We ran PBEsol+U+V (U and V by linear response) on Cs2MnO3 (space group No. 63) (element: Mn) and found that its fundamental gap from Hubbard-corrected PBEsol (PBEsol+U+V) is 2.02 eV. When Fe3CoP2 (space group No. 26) is calculated with PBE, the E_form is -0.52 eV atom⁻¹. We ran r2SCAN+U on Rb2UCl4F2 (space group No. 12) (remark: the magnetic order is undecided) and found that its total magnetic moment per atom is 0.22 μ_B/atom. We ran r²SCAN on CrSi2P2Br2 (space group Cm) and found that its volume is 23.7 Å³/atom. We ran r²SCAN on Mg7Mn (space group No. 229) and found that its crystal density is 2.20 g/cm^3, its energy of cohesion is 1.84 eV atom⁻¹ and its density of states at the Fermi level is 0.406 per eV per atom. We ran optB86b-vdW on Pd3S4Br2 (space group No. 12) and found that its crystal density is 5.29 g/cm^3 and its energy above the lowest-energy combination of other phases is 27 meV atom⁻¹. We ran PBE on MnHfTaO6 (space group P42nm) and found that its largest local moment is 3.22 μB, its magnetisation μ0M is 0.00 T and its energy gain of the FM state over the most stable alternative spin configuration is -3 meV per magnetic atom. We ran r²SCAN on V11Ir2Si3 (space group No. 25) and found that its E_form is -0.55 eV atom⁻¹. When Cs3AuF4 (space group No. 221) is calculated with r²SCAN, the E_form is -2.08 eV atom⁻¹. We ran r²SCAN on Y2Co9Ni6Cu2 (space group No. 12) and found that its volume is 12.6 Å³/atom. When LaTeI (space group No. 14) is calculated with r2SCAN+D4, the crystal density is 5.49 g/cm^3 and the energy above the lowest-energy combination of other phases is 28 meV atom⁻¹. When LiFeF6 (space group No. 102) is calculated with r2SCAN+U, the crystal density is 3.20 g/cm^3 and the energy above the lowest-energy combination of other phases is 9 meV atom⁻¹. When BaMnO2 (space group No. 15) is calculated with r2SCAN+U, the E_form is -2.41 eV atom⁻¹. When Ni3Fe2Te2O12 (space group No. 146) is calculated with r²SCAN, the E_form is -1.25 eV atom⁻¹. We ran r²SCAN on Pb4MnS5 (space group No. 59) and found that its E_form is -0.72 eV atom⁻¹. When L12-ordered CuAu3 is calculated with r²SCAN, the crystal density is 16.78 g/cm^3, the energy above the lowest-energy combination of other phases is 16 meV atom⁻¹ and the density of states at the Fermi level is 0.25 per eV per atom. We ran r2SCAN+D4 on Hg2AlBr4 (space group No. 2) (species: Hg) and found that its energy to give off solid Hg is 0.02 eV per Hg atom and its first-step mass loss due to Hg release is 13.4 %. When LaNi2H7 (space group No. 38) is calculated with r²SCAN, the E_form is -0.33 eV atom⁻¹. We ran r2SCAN+D3 on K2PtBr6 (space group No. 14) and found that its crystal density is 4.67 g/cm^3 and its energy above the lowest-energy combination of other phases is -92 meV atom⁻¹. Measurements on K2PtBr6 (Fm-3m) find a density of 4.66 g/cm³ (297 K). We ran G0W0 from r2SCAN (with r2SCAN's spin-orbit coupling added) on CsAg3S2 (space group No. 164) and found that its calculated minimum direct band gap (G0W0+SOC) is 3.55 eV and its calculated G0W0+SOC direct–fundamental gap difference is 0.39 eV. We ran r²SCAN on ZrV2O7 (space group R-3) and found that its calculated energy gap is 2.98 eV. Measurements on ZrV2O7 (Pa-3) find an optical gap of 2.05 eV (ceramic, 298 K, UV-vis absorption). We ran r²SCAN on LiBaP7 (space group No. 40) and found that its E_form is -0.52 eV atom⁻¹. We ran r²SCAN on CaNiGa2 (space group Cmcm) and found that its volume is 18.0 Å³/atom. Measurements on CaNiGa2 (Cmcm) find a volume of 18.29 Å³/atom (293 K, diffraction). When alpha-ZrNBr is calculated with r²SCAN, the crystal density is 4.57 g/cm^3, the energy above the lowest-energy combination of other phases is 21 meV atom⁻¹ and the energy of cohesion is 5.82 eV atom⁻¹.